First-principles data

## Na4HCl3 in Pm-3m, #221
GGA-PBE results
formation enthalpy: -1.39 eV per atom

## Zn3V in Pm-3m, #221, 8 GPa
GGA-PBEsol results
lattice parameter a: 3.700 angstrom
density ρ: 8.097 g/cm^3
average nearest-neighbour interatomic distance: 2.617 angstrom
minimum first-shell coordination distance d_min of V: 2.617 angstrom
longest center-to-vertex distance in the V coordination polyhedron: 2.617 angstrom
(V − V_0)/V_0: -5.091 %
measured: Zn3V (Pm-3m) at ambient pressure: a = 3.848 Å (diffraction)

## rock-salt ScAs in Fm-3m
GGA-PBEsol results
electrical resistivity at 300 K: 14.2 μΩ cm
measured: resistivity = 219 μΩ cm (powder, 300 K, four-lead)

## Zn3CdSe4 in Cm, #8
PET-OMAD-S (machine-learned potential) results
bulk modulus K: 58 GPa

## AgGaTe2 in I-42d
GGA-PBEsol results
remark: doubtful: the gap is so narrow that the bands may be inverted
electron effective mass: 0.03 m₀

## HfTi3H8 in I4/mmm
PET-OMAD-S (machine-learned potential) results
remark: doubtful: it relaxed to a cell whose proportions differ from the given one's by over 8%
elastic stiffness constant C44: 30.26 GPa
largest normal-mode wavenumber at the simulation cell's Brillouin-zone center: 1478 1/cm
E_mix (ref. TiH2 and HfH2, both I4/mmm): 3.515 meV/atom
VRH Poisson's ratio: 0.443

## 3C-gallium phosphide, -3% (111) biaxial strain
GFN1-xTB (tight binding) results
elastic strain energy: 20.69 meV/atom
mean in-plane stress σ_∥ (positive = tensile): -5.163 GPa

## boron nitride (BN) in P-6m2, #187
r²SCAN+rVV10 results
E − E_ZB: -25.39 meV/atom